First-principles data

According to r²SCAN, neutral antisite indium on the arsenic sublattice (In_As) (site 2 of 2) in In6N3PAs2 in Cm, No. 8 (pure-element reservoirs, 36-atom supercell) has a ΔEf of 2.06 eV.
At the LDA level, selenium replacing phosphorus (Se_P) (site 5 of 5) in Al3Ga5P5As3 in Pm, No. 6 (substitution level 1/10) (remark: doubtful: it includes the strain energy of another functional's geometry) shows an energy of substitution of 0.34 eV.
According to PBEsol, a film with its surfaces parallel to the (001) planes of ordered Mg0.2Cd0.8O (roughly 9 Å in thickness, outermost Cd sites occupied by Ca) has an ionization energy of 3.99 eV.
According to PBEsol, the (100) surface of LiAgMoO4 in I-4 (7.6 Å film) has an electron affinity χ of 4.06 eV.
According to PBEsol, calcium replacing barium (Ca_Ba) in AuBa2 in I4/mmm, No. 139 (substitution level 1/18) has a D(E) averaged from about 0.4 eV below to about 0.4 eV above EF of 0.874 states/eV per atom.
At the PBEsol level, a film with its surfaces parallel to the (100) planes of Pd2SrSi2 (roughly 8 Å in thickness, outermost Pd sites occupied by Zn) shows a D(E) averaged from about 0.2 eV below to about 0.2 eV above EF of 0.386 states/eV per atom.
At the SevenNet-l3i5 (machine-learned potential) level, a neutral vacant aluminum site (Va_Al) (site 1 of 2) in AlGa2P3 in Cm, No. 8 (pure-element reservoirs, 36-atom supercell) shows a ΔEf of 3.57 eV.
At the r²SCAN level, Nb4N5 in I4/m, No. 87 shows a cell length a of 6.883 Å, a cell parameter along the c axis of 4.277 Å, a crystal density of 7.240 g/cm^3, an average nearest-neighbor distance ⟨dNN⟩ of 2.109 Å and a Nb–neighbour distance averaged over the 6 closest atoms of 2.162 Å. Experiment gives it a = 6.873, c = 4.298 Å (diffraction).